Crystal, Space group, Functional, Remark, Result, expt.
Pb3Zr2TiO9, "Cm, No. 8", DFT-HSE06, -, electronic dielectric constant 5.29; refraction index 2.30; optical birefringence 0.093; reflectivity below the band gap 0.155; high-frequency polarizability α∞ 29.8 Å³ per formula unit, -
Cr2(SO4)3, "R-3, No. 148", DFT-HSE06, -, electronic dielectric constant 2.92; refraction index 1.71; optical birefringence 0.001; reflectivity below the band gap 0.069; high-frequency polarizability α∞ 19.7 Å³ per formula unit, -
Ca2(C2O4)Cl2·2H2O, C2/m, DFT-r2SCAN, -, electronic dielectric constant 2.77; phonon contribution to the static permittivity 3.53; refraction index 1.66; optical birefringence 0.141; reflectivity below the band gap 0.062; high-frequency polarizability α∞ 16.7 Å³ per formula unit, "refractive index 1.645 (at 589 nm, middle principal value, optical mineralogy)"
CaBiGaO5, "C2/c, No. 15", DFT-r2SCAN, has imaginary modes, electronic dielectric constant 4.26; refraction index 2.06; optical birefringence 0.062; reflectivity below the band gap 0.121; high-frequency polarizability α∞ 13.6 Å³ per formula unit; largest ωLO among the polar modes 734 cm-1, -
Pb3SnTe4, "P4/mmm, No. 123", DFT-HSE06, -, electronic dielectric constant 26.0; refraction index 5.10; optical birefringence 0.036; reflectivity below the band gap 0.452; high-frequency polarizability α∞ 57.3 Å³ per formula unit, "Sn0.25Pb0.75Te (alloy, Fm-3m): electronic permittivity 38 (film, 300 K, infrared reflectivity)"
RbZr2(AsO4)3, R-3c, DFT-HSE06, -, electronic dielectric constant 2.88; refraction index 1.70; optical birefringence 0.026; reflectivity below the band gap 0.067; high-frequency polarizability α∞ 27.3 Å³ per formula unit, -
SrBiAlS4, "P2_1/m, No. 11", r²SCAN and r²SCAN+rVV10, has imaginary modes, electronic dielectric constant 6.40; refraction index 2.53; optical birefringence 0.178; reflectivity below the band gap 0.188; high-frequency polarizability α∞ 26.0 Å³ per formula unit; largest ωLO among the polar modes 516 cm-1, -
LiGdSe2, "R-3m, No. 166", r²SCAN and PBEsol, -, electronic dielectric constant 7.36; phonon contribution to the static permittivity 13.5; refraction index 2.71; optical birefringence 0.295; reflectivity below the band gap 0.213; high-frequency polarizability α∞ 15.4 Å³ per formula unit, -
NiV2F12, "P-1, No. 2", DFT-HSE06, -, electronic dielectric constant 2.70; refraction index 1.64; optical birefringence 0.024; reflectivity below the band gap 0.059; high-frequency polarizability α∞ 15.4 Å³ per formula unit, -
TiRuTe, "F-43m, No. 216", DFT-HSE06, -, electronic dielectric constant 15.5; refraction index 3.94; optical birefringence 0.000; reflectivity below the band gap 0.354; high-frequency polarizability α∞ 11.2 Å³ per formula unit, -
schafarzikite (FeSb2O4), -, DFT-HSE06, -, electronic dielectric constant 4.35; refraction index 2.09; optical birefringence 0.071; reflectivity below the band gap 0.124; high-frequency polarizability α∞ 14.1 Å³ per formula unit, -
Sr3MgGeN4, "Pnna, No. 52", DFT-r2SCAN, -, electronic dielectric constant 5.29; phonon contribution to the static permittivity 10.7; refraction index 2.30; optical birefringence 0.039; reflectivity below the band gap 0.155; high-frequency polarizability α∞ 20.7 Å³ per formula unit, -
CdZnS2, "Pmc2_1, No. 26", DFT-r2SCAN, -, electronic dielectric constant 5.42; phonon contribution to the static permittivity 3.40; refraction index 2.33; optical birefringence 0.036; reflectivity below the band gap 0.159; high-frequency polarizability α∞ 12.7 Å³ per formula unit, -
Sr2Mn2OSe2F2, "I4/mmm, No. 139", r²SCAN and HSE06, -, electronic dielectric constant 4.60; phonon contribution to the static permittivity 14.4; refraction index 2.14; optical birefringence 0.222; reflectivity below the band gap 0.132; high-frequency polarizability α∞ 21.0 Å³ per formula unit, -
ZnSO4, "Cmcm, No. 63", DFT-HSE06, -, electronic dielectric constant 2.80; refraction index 1.67; optical birefringence 0.025; reflectivity below the band gap 0.063; high-frequency polarizability α∞ 5.96 Å³ per formula unit, "ZnSO4 (zinkosite, Pnma): refractive index 1.7 (at 589 nm)"
orthopyroxene-type CoSiO3, -, r²SCAN+U and HSE06, -, electronic dielectric constant 3.19; phonon contribution to the static permittivity 4.57; refraction index 1.79; optical birefringence 0.015; reflectivity below the band gap 0.080; high-frequency polarizability α∞ 5.36 Å³ per formula unit, -